Simulation summary

MACE-MPA-0 (machine-learned potential) gives TiMg2 (space group P6/mmm) (remark: without LO-TO splitting) a highest optical phonon frequency at Γ of 275 cm⁻¹.
r²SCAN+rVV10 predicts that Sc3NiCu2 (space group Cmmm) (-1.5% biaxial strain in the (001) plane) has a mean density of states in a window of roughly ±0.2 eV centred on EF of 0.641 states/eV per atom and a mean biaxial stress (tension positive) of -2.200 GPa.
PBEsol predicts that ordered In0.75Ga0.25P0.5Sb0.5 (space group Cm) has a formation energy per atom of -0.1 eV per atom.
r2SCAN predicts that HfPtSi (space group F-43m) has a unit-cell edge length a of 6.063 angstrom, a ρ_calc of 11.97 g cm⁻³, an average nearest-neighbour interatomic distance of 2.625 angstrom, a minimum distance from Hf to its nearest neighbors of 2.625 angstrom and a maximum first-shell bond length around hafnium of 2.625 angstrom.
LDA predicts that InAl5As3Sb3 (space group P3m1) ((11-20)-plane biaxial strain: -1.5%, cell clamped out of plane) has a ΔE vs. the undeformed cell of 5.655 meV/atom and a mean biaxial stress (tension positive) of -2.381 GPa.
PBEsol gives TiRh2Al3 (space group P4/mmm) a mean density of states in a window of roughly ±0.4 eV centred on EF of 0.470 states/eV per atom.
HISS gives Hf2Nb2Al3 (space group P6/mmm) a lowest optical phonon frequency at Γ (imaginary shown as negative) of 94.83 cm⁻¹.
In the lab, unstrained Fe0.5Ni0.5 (alloy, Fm-3m) shows a saturation moment per atom of 1.65 μB (magnetisation). r2SCAN predicts that L10 NiFe (space group P4/mmm) (+1.5% biaxial strain in the (110) plane) has a magnetic moment of 1.8 μB/atom.
HISS+SOC gives V3Nb (space group P4/mmm) a computed Eg of 0.0 eV.
PBEsol gives ordered K1.5Na0.5S (space group P-4m2) a bulk elastic modulus of 22 GPa.
HSE06+BSE predicts that RbC2O2 (space group C2/m) has a ground-state direct-exciton binding energy of 3.016 eV.
HSE06 gives NiRuAl2 (space group I-4m2) an average volume per atom of 13 Å³/atom.
PBEsol gives ordered Ta1.5Nb1.5Pt (space group R32) (remark: doubtful) an ab-plane electron-phonon resistivity at room temperature of 326.0 micro-ohm cm, a ρph(300 K) along c of 305.5 micro-ohm cm, a total EPC strength λ of 2.326 and an electronic MFP λe (T = 300 K) of 0.771 nm.
PBEsol predicts that ordered Ge0.75Si0.25 (space group P-4m2) (at a pressure of 8 GPa) has a unit-cell edge length a of 3.865 angstrom, a c-axis lattice parameter of 5.447 angstrom, a ρ_calc of 5.021 g cm⁻³, an average nearest-neighbour interatomic distance of 2.355 angstrom, a minimum distance from Ge to its nearest neighbors of 2.346 angstrom and a maximum first-shell bond length around germanium of 2.382 angstrom.
PBEsol gives Li2In2TeSe3 (space group C2) a bulk elastic modulus of 31 GPa.
PBEsol gives ordered Cd0.4Zn0.6S0.4Se0.6 (space group R3m) ((11-20)-plane biaxial strain: +1%) an average volume per atom of 24 Å³/atom.